Computed values

With r2SCAN+rVV10, we obtain for ZnCoS2 [P-4m2] (on the lattice of ZnCoSe2) a maximum site-projected spin moment of 2.311 μB.

With hybrid DFT (HSE06), we obtain for FeGe₂F₆ [P1̄] a maximum site-projected spin moment of 3.740 μB.

Calculations on CoMn₂TiO₆ [R3] with OFR2 yield a maximum site-projected spin moment of 3.925 μB.

Calculations on Sc4CoCu3 [P4/mmm] (-3.6% biaxial strain in the (001) plane) with DFT (r2SCAN) (remark: doubtful) yield a maximum site-projected spin moment of 1.174 μB and an E_strain of 18.11 meV per atom.

Calculations on HgNiC₄N₄S₄ [I4̄] with vdW-DF-C09 yield a maximum site-projected spin moment of 1.467 μB.

With hybrid DFT (HSE06), we obtain for K₃NiO₂ [P4₂/mnm] (-2% (110) biaxial strain) a maximum site-projected spin moment of 0.932 μB.

Calculations on CsCrSO₆ [P312] with LAK yield a maximum site-projected spin moment of 1.312 μB.

Calculations on Ba₄CuO₅ [I4/m] with hybrid DFT (HSE06) yield a maximum site-projected spin moment of 0.686 μB.

Calculations on RbUF₆ [R3̄] with PBEsol+SOC yield a maximum site-projected spin moment of 0.839 μB and a largest magnitude of the atomic orbital moment μ_L of 0.963 μB.

With HSEsol, we obtain for Pd₅Ni [P6̄2m] a maximum site-projected spin moment of 1.261 μB.

With hybrid DFT (HSE06), we obtain for Mg2Mn2S3Se [Cm] (+3% uniaxial strain along [001], other dimensions held) a maximum site-projected spin moment of 4.490 μB, an E_strain of 5.948 meV per atom and a uniaxial stress σ (positive in tension) of 2.760 GPa.

Calculations on Ba₆Ni₅O₁₅ [R32] (at a pressure of 9 GPa) with mBJ yield a maximum site-projected spin moment of 1.784 μB.

With B1WC, we obtain for NiCu2Mn2O6 [R3] a maximum site-projected spin moment of 2.992 μB.

In experiments on Ca2CrSbO6 (P21/c), the ordered moment is 2.564 μB (for Cr, 2 K, neutron powder diffraction). With optB86b-vdW+U, we obtain for Ca₂CrSbO₆ [C2/m] (120-degree spiral spin configuration) a maximum site-projected spin moment of 2.875 μB and a magnetic energy difference ΔE vs. the FM-start calculation of 6.158 meV per Cr atom.

With SOGGA, we obtain for Cs₂LiCrH₆ [P3̄m1] (opposite spins on successive (101̄0) layers) a maximum site-projected spin moment of 2.857 μB and a total energy with respect to the ferromagnetically initialized calculation of -0.34 meV per Cr atom.

Calculations on Sr₂CoAl₂O₆ [C2/m] with DFT (r2SCAN) yield a maximum site-projected spin moment of 2.702 μB.

Calculations on TaCoSe₅ [Cmcm] (cell parameters taken from TaCoTe₅) with HSE03 yield a maximum site-projected spin moment of 2.098 μB.

In the lab, Pu2O3 (P-3m1) shows an ordered moment of 0.6 μB (powder, for Pu, neutron diffraction below the Neel temperature of 19 K). Calculations on Pu₂O₃ [P3̄m1] with DFT-PBEsol yield a maximum site-projected spin moment of 4.181 μB.

Calculations on MnVSe₃ [P2₁/m] (+0.75% (001) biaxial strain) with DFT (r2SCAN) yield a maximum site-projected spin moment of 3.817 μB.

Calculations on BaNiO₂ [P3₁21] with TM yield a maximum site-projected spin moment of 1.522 μB.

With DFT (r2SCAN), we obtain for TiTaO4 [P21/c] a maximum site-projected spin moment of 0.793 μB.

Calculations on LiFeSn₂O₆ [R3] (120-degree spiral spin configuration) with PBEsol+U yield a maximum site-projected spin moment of 4.353 μB and an energy referenced to the calculation started from parallel spins of -1.774 meV per Fe atom.

Calculations on LiMgFeO₃ [Imm2] with rSCAN yield a maximum site-projected spin moment of 4.034 μB.

Calculations on Rb2CoF6 [Fm-3m] with DFT (r2SCAN) yield a maximum site-projected spin moment of 3.455 μB.

In the lab, Rb2MnF5 (P4/mmm) shows an ordered moment of 3.3 μB (for Mn, give or take 0.1, by neutron diffraction, on a powder). Calculations on Rb₂MnF₅ [P4/mmm] with rSCAN yield a maximum site-projected spin moment of 3.724 μB.

With mTASK, we obtain for FeGaI₆ [Cm] (at a pressure of 1 GPa) a maximum site-projected spin moment of 3.918 μB.

With DFT (r2SCAN), we obtain for TiMn2Pt [P4/mmm] (spins up-down-up-down) a maximum site-projected spin moment of 3.274 μB.

Calculations on C₆H₁₄Cl₄CoAs₂ [P2₁/c] with r2SCAN+D3(BJ) yield a maximum site-projected spin moment of 2.532 μB.

Calculations on PbRhF₆ [R3̄m] with hybrid DFT (HSE06) yield a maximum site-projected spin moment of 0.750 μB.

Calculations on Na₂ZnMnCl₆ [R3] (cell parameters taken from Na₂CdMnCl₆) with hybrid DFT (HSE06) yield a maximum site-projected spin moment of 4.577 μB.

With B1WC, we obtain for C₆H₁₄Cl₄CoP₂ [P2₁/c] a maximum site-projected spin moment of 2.559 μB.

In the lab, unstrained Ca2FeMoO6 (P21/c) shows an ordered moment of 4 μB (for Fe, neutron diffraction). With hybrid DFT (HSE06), we obtain for Ca₂FeMoO₆ [P4/mmm] (cell parameters taken from Sr₂FeMoO₆) (remark: doubtful) a maximum site-projected spin moment of 4.184 μB.